Simulation summary

As measured, Fe5Si3O12 (Ia-3d) has a volume of 10.06 Å³/atom (diffraction). Fe5Si3O12 (space group Cc, No. 9) was studied in r²SCAN+U, where its cell volume per atom equals 10.1 Å³ per atom.
Within r2SCAN, Cu3AlS4 (space group I-42m, No. 121) is found to have a bulk elastic modulus of 89 GPa.
Ca2Pd4GeSb3 (space group P-4m2) was studied in r2SCAN, where its D(E_F) equals 0.50 per eV per atom.
Li3CuNb4O12 (space group P1) was studied in r²SCAN shifted to the HSE06 gap, where its calculated offset of the absorption onset above the band gap equals 0.03 eV, its E_onset (direct absorption, α = 10/μm) equals 2.83 eV, its optical absorption coefficient for vertical transitions at a wavelength of 589 nm equals 0.00 per μm and its maximum theoretical PV efficiency for a 0.5-micrometer-thick absorber (direct absorption only) equals 9.9 %.
Bi4Sb3Te (space group Pm) was studied in r²SCAN+rVV10, where its average Bader volume of Bi equals 30.8 Å³, its average Bader volume of Sb equals 33.6 Å³ and its average Bader volume of Te equals 36.4 Å³.
LaIrIn2Te (space group P4/mmm, No. 123) was studied in r²SCAN+rVV10, where its σ_abs/V for a small spherical nanoparticle in water at λ = 400–700 nm equals 7.5 μm²/μm³ and its σ_abs/V for a small spherical nanoparticle in water at λ = 700–1350 nm equals 2.5 μm²/μm³.
BaAg4In2 (space group I4/mcm) was studied in r2SCAN, where its number of electrons in occupied 5p states per In atom equals 2.7 and its centre of gravity of the occupied In 5p states with respect to the Fermi energy equals -2.33 eV.
Y2NiIr (space group Fm-3m, No. 225) was studied in r2SCAN, where its reflectivity for light of wavelength 450 nm equals 37 %, its reflectivity for light of wavelength 550 nm equals 38 %, its reflectivity for light of wavelength 633 nm equals 50 % and its reflectivity for light of wavelength 650 nm equals 51 %.
Within r²SCAN + SOC, AgScV2O7 (space group C2, No. 5) is found to have a valence-band spin splitting Δ_v of 0.00 meV and a conduction-electron spin splitting of 11 meV.
Ba2Ag3Te4 (space group Cmce) was studied in r²SCAN+rVV10, where its number of electrons in occupied 5p states per Te atom equals 5.0 and its centre of gravity of the occupied Te 5p states with respect to the Fermi energy equals -2.81 eV.
Zr2FeZn (space group P4/mmm) was studied in r2SCAN, where its zz component of the Zn electric-field-gradient tensor in its principal axis system equals 0.00 ×10²¹ V/m².
Sr4Sb6O19 (space group I23, No. 197) was studied in r2SCAN, where its zz component of the Sr electric-field-gradient tensor in its principal axis system equals -2.83 ×10²¹ V/m², its Sr quadrupolar asymmetry parameter η_Q equals 0.00, its Sr NQCC (absolute value) equals 20.9 MHz, its maximum strontium nuclear quadrupole resonance (NQR) frequency equals 3.48 MHz, its zz component of the Sb electric-field-gradient tensor in its principal axis system equals 2.17 ×10²¹ V/m² and its Sb quadrupolar asymmetry parameter η_Q equals 0.13.
MgZr6N (space group P-1) was studied in r2SCAN, where its average Bader volume of Mg equals 8.2 Å³, its average Bader volume of Zr equals 24.5 Å³ and its average Bader volume of N equals 12.1 Å³.
Within r2SCAN, FrHF2 (space group I4/mcm, No. 140) is found to have a zz component of the F electric-field-gradient tensor in its principal axis system of 10.1 ×10²¹ V/m² and a F quadrupolar asymmetry parameter η_Q of 0.05.
SbOF3 (space group P4_2/mnm, No. 136) was studied in r²SCAN+rVV10, where its E_hull equals 52 meV per atom, its cohesive energy per atom equals 3.79 eV atom⁻¹, its ρ_calc equals 4.97 g/cc and its E_form (SOC) equals -2.118 eV atom⁻¹.
Within r²SCAN+U, Ba6La2Fe4O15 (space group Cc, No. 9) is found to have a net magnetic moment μ of 0.37 μB per atom.
Ni2RhSb6 (space group P-31m, No. 162) was studied in r2SCAN (remark: metallic, and in good metals electrons carry most of the heat), where its ratio of bulk modulus to shear modulus equals 1.58, its speed of longitudinal sound waves equals 4.82 km s⁻¹, its transverse sound velocity equals 2.82 km s⁻¹, its average sound velocity equals 3.13 km s⁻¹, its Debye temperature equals 335 K and its minimum lattice thermal conductivity κ_min equals 0.75 W/mK.
Within r²SCAN shifted to the HSE06 gap, ordered Mg0.5Zn0.5S (space group I-42d, No. 122) is found to have an E_onset (direct absorption, α = 1/μm) of 3.96 eV, a calculated offset of the absorption onset above the band gap of 0.02 eV, an E_onset (direct absorption, α = 10/μm) of 4.95 eV, an optical absorption coefficient for vertical transitions at a wavelength of 589 nm of 0.00 per μm and a maximum theoretical PV efficiency for a 0.5-micrometer-thick absorber (direct absorption only) of 0.0 %.
Experiment gives C2H10K4N2OPbSe4 (P-1) a volume of 16.93 Å³/atom (100 K, diffraction). C2H10K4N2OPbSe4 (space group P-1) was studied in r²SCAN+rVV10, where its cell volume per atom equals 16.7 Å³ per atom.
Within r²SCAN+rVV10, Ag3ThBr2Cl6 (space group C2/m, No. 12) is found to have an ε″ (interband, 3 eV) of 0.42 and an ε″ (interband, 5 eV) of 1.8.
Hf2CuZn3 (space group Pmm2, No. 25) was studied in r2SCAN, where its ε″ (interband, 0.5 eV) equals 40, its ε″ (interband, 0.75 eV) equals 19, its ε″ (interband, 1 eV) equals 17, its ε″ (interband, 1.25 eV) equals 21, its ε″ (interband, 1.5 eV) equals 21 and its ε″ (interband, 2 eV) equals 16.
Within r²SCAN+U, BaMo(PO4)2 (space group C2/m, No. 12) is found to have an average Bader volume of Ba of 25.2 Å³, an average Bader volume of Mo of 10.5 Å³, an average Bader volume of P of 2.8 Å³ and an average Bader volume of O of 15.7 Å³.
Within r²SCAN+U, MnFeTi(PO4)3 (space group R3c, No. 161) is found to have a zz component of the Ti electric-field-gradient tensor in its principal axis system of 0.191 ×10²¹ V/m², a Ti quadrupolar asymmetry parameter η_Q of 0.00, a Ti NQCC (absolute value) of 1.14 MHz, a maximum titanium nuclear quadrupole resonance (NQR) frequency of 0.244 MHz, a zz component of the P electric-field-gradient tensor in its principal axis system of 1.83 ×10²¹ V/m² and a P quadrupolar asymmetry parameter η_Q of 0.73.
AgAu4Zn5 (space group P4/mmm, No. 123) was studied in r2SCAN, where its maximum ρλ over the transport axes equals 10.4 ×10⁻¹⁶ Ω m².
Within r²SCAN+rVV10, Y4PTe3 (space group Cmmm, No. 65) is found to have a C44 of 27.9 GPa, a C55 of 74.8 GPa and a C66 of 28.4 GPa.
Ca3Mg4 (space group I4/mmm, No. 139) was studied in r2SCAN, where its reflectivity for light of wavelength 450 nm equals 77 %, its reflectivity for light of wavelength 550 nm equals 77 %, its reflectivity for light of wavelength 633 nm equals 76 % and its reflectivity for light of wavelength 650 nm equals 75 %.
C20H20Cl2N4PtS4 (space group P-1, No. 2) was studied in r²SCAN+rVV10, where its average Bader volume of N equals 13.5 Å³, its average Bader volume of H equals 5.6 Å³, its average Bader volume of Pt equals 20.3 Å³, its average Bader volume of C equals 11.0 Å³, its average Bader volume of S equals 26.4 Å³ and its average Bader volume of Cl equals 35.4 Å³.
Within r2SCAN, Er2Ni3Si5 (space group Ibam, No. 72) is found to have a cell volume per atom of 14.6 Å³ per atom.
Sc16O15 (space group R-3m, No. 166) was studied in r2SCAN, where its calculated band gap equals 0.00 eV.
Cs2SrH2F2 (space group I4/mmm, No. 139) was studied in r²SCAN+rVV10, where its E_hull equals 66 meV per atom, its cohesive energy per atom equals 3.36 eV atom⁻¹ and its ρ_calc equals 3.94 g/cc.
NaFeIO6 (space group P312, No. 149) was studied in r2SCAN, where its zz component of the I electric-field-gradient tensor in its principal axis system equals -5.91 ×10²¹ V/m², its I quadrupolar asymmetry parameter η_Q equals 0.84, its I NQCC (absolute value) equals 98.3 MHz, its maximum iodine nuclear quadrupole resonance (NQR) frequency equals 26.7 MHz, its zz component of the O electric-field-gradient tensor in its principal axis system equals 12.8 ×10²¹ V/m² and its O quadrupolar asymmetry parameter η_Q equals 0.44.
La2Ni4GaP3 (space group P-4m2, No. 115) was studied in r2SCAN, where its real part of the relative permittivity at 633 nm equals 4.2 and its ε_2 at 633 nm equals 11.